First-principles data

Formula & Space group & Case & measured & Functional & Result \\
\hline
w-BN & P63mc & - & density 3.49 g/cm³ (wurtzite, calculated from X-ray data); BN (phase not stated): cohesive energy 1299 kJ/mol (heats of formation) & r2SCAN meta-GGA & density ρ 3.49 g/cm³; crystal binding energy relative to isolated atoms 6.79 eV per atom \\
monoclinic Sr$_{10}$As$_{2}$S$_{7}$ & P2$_{1}$/c & - & - & r2SCAN meta-GGA & ΔE$_{f}$ -2.15 eV per atom \\
NiP & Pbca & compare: mixture & volume 12.72 Å³/atom (diffraction) & DFT (PBEsol) & V$_{0}$ (PBEsol) 12.25 Å³ per atom; formation energy calculated with the PBEsol functional -0.534 eV per atom \\
monoclinic lead lutetium yttrium oxide PbLu$_{5}$Y$_{6}$O$_{18}$ & Pm & - & - & r2SCAN meta-GGA & ΔE$_{f}$ -3.56 eV per atom \\